Simulation summary

RS-DDH gives Rb3CrO8 (I-42m) (on the lattice of K3CrO8) a computed band gap of 5.37 eV.

GGA-PBEsol gives Pt4PdNi5 (P4/mmm) (remark: without LO-TO splitting) a top optical phonon of 252 cm⁻¹.

Experimentally, unstrained SrNb2O6 (P21/c) has a band gap of 4.18 eV (powder, UV-vis diffuse reflectance absorption edge). vdW-DF3-opt1 predicts that strontium metaniobate (#162) ((0001)-plane biaxial strain: -1.6%) has a computed smallest direct gap of 3.875 eV.

r²SCAN gives Nb6Cr2Sn (Imm2) (-3% biaxial strain in the (001) plane) a reflectance at 589 nm of 62.62 %, a refractive index at 589 nm of 3.574, an extinction coefficient at 589 nm of 4.162, a refractive index at 193 nm of 1.232 and an extinction coefficient at 193 nm of 2.866.